bismuth phosphide (C2/m), at 0.5 GPa / PET-OMAD-S (machine-learned potential) / atomic volume 27.5 Å³/atom
C8 Cr2 Sr3 (R3̄m) / DFT-PBEsol / atomic volume 14.2 Å³/atom
PtAuAs2 (P-3m1) / PET-OMat-S (machine-learned potential) / atomic volume 19.7 Å³/atom
AlB2-type ZrB2 (P6/mmm) / SCAN / atomic volume 10.2 Å³/atom [experiment: volume 10.18 Å³/atom (diffraction)]
Cs6O2ClBr (Cmmm) / DFT-PBEsol / atomic volume 35.7 Å³/atom
Pd1 Pt7 (Fm3̄m), at 6 GPa / DFT-r2SCAN / atomic volume 14.9 Å³/atom
ordered Sr₂Si₀.₅Ge₀.₅O₄ (Cmmm) / DFT-PBEsol / atomic volume 12.4 Å³/atom
LiZr4In (Cmmm) / DFT-HSE06 / atomic volume 22.3 Å³/atom
Co6 Ti1 W1 (Fm3̄m) / vdW-DF2 / atomic volume 12.2 Å³/atom
Pd1 Se2 Zr6 (P6̄2m) / DFT-HSE06 / atomic volume 19.9 Å³/atom
calcium pyroniobate (C2/m) / MACE-MPA-0 (machine-learned potential) / atomic volume 16.7 Å³/atom [experiment: Ca2Nb2O7 (Pna21): volume 12.73 Å³/atom (293 K, diffraction)]
Co1 Ta1 (Pm3̄m), biaxial ε_∥ = -1%, (001) plane / DFT-HSE06 (remark: not the ground state; doubtful) / atomic volume 14.5 Å³/atom